Crystal & Space group & Case & Method & Remark & Result & experiment \\
\hline
HfZr₂Ag & - & (110) slab, thickness ≈ 9 Å, Ti substituted for the outermost Zr & r²SCAN & - & net spin moment 0.40 Bohr magnetons per atom & - \\
BaCo₂S₃ & Cmcm & - & GGA-PBEsol & doubtful: it relaxed to a cell whose proportions differ from the given one's by over 8% & D(E) averaged from about 0.4 eV below to about 0.4 eV above EF 0.760 states/eV per atom; spin polarisation of the electronic states near the Fermi level 3.62 %; largest local spin magnetic moment μ_spin 0.793 μB & - \\
Na₂ScCrSe₄ & P2/m & As_Se (next to 1 Cr, 3 Na and 2 Sc), 1 out of 16 & rMS-RPBEl & - & cell spin magnetic moment 11 μB; largest local spin magnetic moment μ_spin 3.097 μB & - \\
PtZn₃ & - & (100) slab, approximately 8 Å thick & TM & doubtful & D(E) averaged from about 0.2 eV below to about 0.2 eV above EF 0.262 states/eV per atom & - \\
Si₆Ge₅Sn & Pm & v_Ge⁰ (site 2 of 5), 24-atom simulation cell & GFN1-xTB (tight binding) & - & theoretical highest occupied to lowest unoccupied eigenvalue gap 0.000 eV & - \\
Ba₂CaAg₂S₄ & C2/m & - & r2SCAN+SOC & - & theoretical minimum vertical band gap 1.905 eV & - \\
Cs₄CuAgNb₂S₈ & F222 & - & r²SCAN & - & heat of formation -1.28 eV per atom & - \\
MnNiSTe & R3m & Mn_Te⁰, 28-atom supercell, referenced to the pure elements & r²SCAN & doubtful: it includes the strain energy of another functional's geometry & energy of formation 1.38 eV & - \\
Hf3Si & I-4 & - & MS-PBEl & - & D(E) averaged from about 0.4 eV below to about 0.4 eV above EF 0.864 states/eV per atom & - \\
geikielite (MgTiO₃) & - & Rh_Ti, 1 out of 8 & GGA-PBEsol & - & energy of substitution 8.01 eV & - \\
Sr2CoReO6 & P21/c & neutral Re vacancy, 40-atom cell, from the pure elements & SCAN+rVV10 & not the ground state; doubtful: it includes the strain energy of another functional's geometry & energy of formation 4.64 eV & - \\
Ti₂Nb & I4/mmm & (001) slab, 4.4 Å slab & r2SCAN+SOC & - & surface energy γ 1.69 J/m² & - \\
La2NiSb & Pnma & (010) surface, 9.0 Å film & r²SCAN & - & D(E) averaged from about 0.2 eV below to about 0.2 eV above EF 0.855 states/eV per atom & - \\
Co4Ni4Cu5Ru & Pm & - & HSE06 & doubtful: it includes the strain energy of another functional's geometry & heat of formation 0.05 eV per atom & - \\
SrMgIrO₆ & P312 & (112̄0) slab, 7.8 Å slab & r²SCAN & - & theoretical bandgap energy 0.00 eV & - \\
YSc₂S₃ & P3̄m1 & Hᵢ⁰, 24-atom supercell, referenced to the pure elements & LDA & doubtful: it includes the strain energy of another functional's geometry & energy of formation 0.07 eV & - \\
La₂Ag₄ZnGa₃ & P4̄m2 & v_La⁰, 30-atom supercell, referenced to the pure elements & r²SCAN & - & energy of formation 3.90 eV & - \\
AgSbS₂ & Pnma & - & GGA-PBEsol & - & polycrystalline transverse sound velocity 1.674 km/s; Debye temperature from elastic constants 197.9 K & - \\
BaCu₂O₂ & I4₁/amd & - & HSE06 & doubtful: two programs disagree under PBEsol & length of lattice vector c 10.07 Å & a = 5.722, c = 10.064 Å (diffraction) \\
MnFeNiGa & F4̄3m & (110) slab, 4.0 Å slab & r²SCAN & - & E_vac − EF 4.28 eV & - \\
GaB₂P₂Sb & P3m1 & (112̄0) slab, 9.0 Å slab & HSE06 & - & theoretical bandgap energy 0.90 eV & - \\
HfSn2PtS8 & P3m1 & Br substituting for S (site 6 of 8), 1 in 24 & r2SCAN+rVV10 & doubtful: the moment doesn't fit the electron count, so bands are partly filled on this k-mesh & theoretical max. energy gap near EF 0.767 eV; theoretical highest occupied to lowest unoccupied eigenvalue gap 0.000 eV & - \\
Sn₃ReSe₈ & Cm & - & rev-vdW-DF2 & - & average bond length from Sn to its 6 closest atoms 2.887 Å & - \\
SrAgBi & Pnma & (001) slab, 12.7 Å slab & r²SCAN & doubtful: it includes the strain energy of another functional's geometry & surface energy γ 0.76 J/m² & - \\